Calculated properties

* Ni3Pt4Mo (I4/mmm), at 6 gigapascals: PET-OMat-S (machine-learned potential) volume per atom 13.5 A^3/atom
* Ni4PdMn3 (Pmm2): PET-OMat-S (machine-learned potential) (remark: not the ground state) isotropic shear modulus μ (Hill approximation) 65.25 GPa, Hill-averaged Young's modulus 170.5 GPa, ν_VRH 0.307, polycrystalline longitudinal sound velocity 5.203 km/s, speed of sound (shear waves, polycrystal) 2.748 km/s, Debye characteristic temperature from elastic data 397.8 K
* ordered Cd0.25Hg0.25Zn0.5Te0.5Se0.5 (P1), in the unit cell of MgHgZn2Te2Se2: DD-RSH-CAM calculated min. direct gap 1.556 eV
* Sn3TiO8 (Immm): LDA calculated bandgap energy 1.75 eV
* OsTaP (Pnma): PET-MAD-S 1.6 (machine-learned potential) incompressibility 248 GPa
* metallic rhodium (R-3m): PBEsol volume per atom 13.5 A^3/atom [lab value: Rh (Fm-3m): volume 13.75 Å³/atom (diffraction)]
* ZrSnO3 (P4mm): r2SCAN electron effective mass 0.34 mₑ
* RhMn3Ti4 (P4/mmm): r2SCAN lattice parameter along the a axis 2.987 Å, unit-cell parameter c 12.03 Å, density 7.103 g/cc, average distance from each atom to its closest neighbor 2.565 Å, shortest bond length from Mn to its first coordination sphere 2.528 Å, maximum distance from Mn to its first-shell neighbors 2.595 Å
* NiRbO6I (P312), at 6 gigapascals: PET-OMat-S (machine-learned potential) volume per atom 14.3 A^3/atom
* TlMgO6Br (P312): PBEsol D(E) averaged from about 0.4 eV below to about 0.4 eV above EF 0.469 states/eV per atom
* C5H13O3P (P21/c): SevenNet-0+D3(BJ) (machine-learned potential) volume per atom 9.0 A^3/atom [lab value: volume 8.98 Å³/atom (100 K, diffraction)]
* Ti2Sn (P63/mmc), -1.2% biaxial strain in the (10-10) plane: r2SCAN+SOC calculated bandgap energy 0.00 eV
* SnPbCdZnRb4 (Cm): r2SCAN harmonic mean of the directional hole effective masses 0.992 mₑ
* lanthanum yttriate (R-3), (11-20) biaxial strain, ε = +0.75%: DD-PBE0 calculated min. direct gap 6.664 eV
* GaIn3N2Sb2 (Pm), -1.2% uniaxial strain along [001]: r2SCAN (remark: doubtful: the average over energy may be far from the value at the Fermi level itself, and can even change the other way) D(E) averaged from about 0.2 eV below to about 0.2 eV above EF 0.263 states/eV per atom
* Fe5CuSe8 (F-43m): PET-OMat-S (machine-learned potential) enthalpy of formation -0.19 eV per atom